Calculated properties

- Be2SnPbBi4 in I-4: PET-OMAD-S (machine-learned potential) minimum optical phonon frequency ω_min at the Γ point (imaginary modes negative) 37.59 cm-1
- Ga2Al4As5P in P3m1: PBEsol E_f -0.40 eV per atom
- Sn4Si3 in R3m, rhombohedral: LDA (remark: doubtful: it includes the strain energy of another functional's geometry) E_f 0.17 eV per atom
- Mg2Pt4B in Cmmm, orthorhombic, P = 3 GPa: r²SCAN longest B–X distance (X = first-shell neighbor) 2.092 angstrom, relative volume change -1.653 %
- NbAs in I41md, -1.5% uniaxial strain along [110]: r²SCAN V/N 17.5 A^3/atom [experimental value: unstrained NbAs (I41md): volume 17.39 Å³/atom (diffraction)]
- NOCl in Pnma: HSE06+D3(BJ) E_f 0.05 eV per atom
- AgTaF6 in P4_2/mcm, tetragonal: r2SCAN0+SOC calculated Eg 6.54 eV
- Cs2MnF2Cl4 in I4/mmm, tetragonal: MACE-MPA-0 (machine-learned potential) (remark: without LO-TO splitting) highest optical phonon frequency at Γ 576 cm-1
- FeNi9Cu2 in P4/mmm, tetragonal, +2.4% strain along the [001] axis, no transverse cell relaxation: PBEsol calculated Eg 0.00 eV
- Sr2Cu2BiSb in P-4m2, tetragonal: HSE06 calculated Eg 0.32 eV
- VFe2 in Fd-3m, cubic: MACE-MPA-0 (machine-learned potential) Voigt–Reuss–Hill shear modulus 73.46 GPa, Young's modulus (Voigt–Reuss–Hill average) 188.6 GPa, elastic stiffness coefficient c11 228.1 GPa, elastic stiffness coefficient c12 103.9 GPa, elastic stiffness coefficient c44 82.18 GPa, Poisson's ratio (Voigt–Reuss–Hill average) 0.284
- BaMg3O4 in Cmmm, orthorhombic: r2SCAN+rVV10 harmonic average of the effective mass of holes over crystal directions 1.052 mₑ
- YRu in P6_3/mmc, hexagonal: r2SCAN+D3(BJ)-ATM density of states N(E) averaged over approximately EF ± 0.2 eV 0.376 states/eV per atom, mean Fermi velocity ⟨vF⟩ 7.242 10⁵ m/s, total energy with respect to the CsCl structure type 31.86 meV per atom
- C5H3At2N in Fmm2, orthorhombic, in the unit cell of C5H3I2N: optB88-vdW calculated Eg^dir 2.728 eV
- VMoS4 in C2/m, monoclinic: rVV10 ρ 4.260 g/cc, mean nearest-neighbour distance 2.388 angstrom, lattice constant a 24.45 angstrom, b 3.220 angstrom, lattice constant c 5.596 angstrom, β angle of the conventional unit cell 103.2 °
- CaFeIrGe2 in I-4m2, tetragonal: HISS density of states N(E) averaged over approximately EF ± 0.2 eV 0.293 states/eV per atom, DOS spin polarization near EF 27.57 %, maximum local spin moment 2.644 μ_B